{"compound": "Cl2 F2 Ga1 Na1", "space_group": "Cmcm, no. 63", "method": "r2SCAN", "mean atomic volume [Å^3/atom]": 19.7}
{"compound": "Fe1 La3", "space_group": "P-1, no. 2", "method": "r2SCAN", "mean atomic volume [Å^3/atom]": 30.9}
{"compound": "Co3Ga", "space_group": "I4/mmm", "method": "r2SCAN", "mean atomic volume [Å^3/atom]": 11.6}
{"compound": "La1 Mn1 N2", "space_group": "P1, no. 1", "method": "r2SCAN", "mean atomic volume [Å^3/atom]": 14.9}
{"compound": "Ca1 Ir1 O6 Pu1", "space_group": "P-31c, no. 163", "method": "r2SCAN", "mean atomic volume [Å^3/atom]": 13.8}
{"compound": "Ga1 La8 Zn2", "space_group": "C2/m, no. 12", "method": "r2SCAN", "mean atomic volume [Å^3/atom]": 30.9}
{"compound": "HfCuBi", "space_group": "I4/mmm", "method": "r2SCAN+rVV10", "mean atomic volume [Å^3/atom]": 22.2}
{"compound": "Pd1 Si1 Sr1", "space_group": "P-6m2, no. 187", "method": "r2SCAN", "mean atomic volume [Å^3/atom]": 23.6}
{"compound": "Au1 La3 Te2", "space_group": "C2/m, no. 12", "method": "r2SCAN+rVV10", "mean atomic volume [Å^3/atom]": 32.6}
{"compound": "Na3Sc(PO4)2", "space_group": "C2/m", "method": "r2SCAN", "mean atomic volume [Å^3/atom]": 11.8}
{"compound": "Ag1 B4 Ga3 O12", "space_group": "R32, no. 155", "method": "r2SCAN", "mean atomic volume [Å^3/atom]": 9.6}
{"compound": "Ag4SO4", "space_group": "I-42m", "method": "r2SCAN", "mean atomic volume [Å^3/atom]": 15.4}
{"compound": "Cs2Sr2PuO6", "space_group": "C2/m", "method": "r2SCAN+U", "mean atomic volume [Å^3/atom]": 21.4}
{"compound": "Co2As2O7", "space_group": "P-1", "method": "r2SCAN+U", "mean atomic volume [Å^3/atom]": 11.8, "experiment": "volume = 11.81 Å³/atom (295 K, diffraction)"}
{"compound": "Bi2 Br8 Cu1 Rb1", "space_group": "P-1, no. 2", "method": "r2SCAN+rVV10", "mean atomic volume [Å^3/atom]": 34.9}
{"compound": "Li1 Np2 Rb2 Se6", "space_group": "C2/m, no. 12", "method": "r2SCAN+rVV10", "mean atomic volume [Å^3/atom]": 32.0}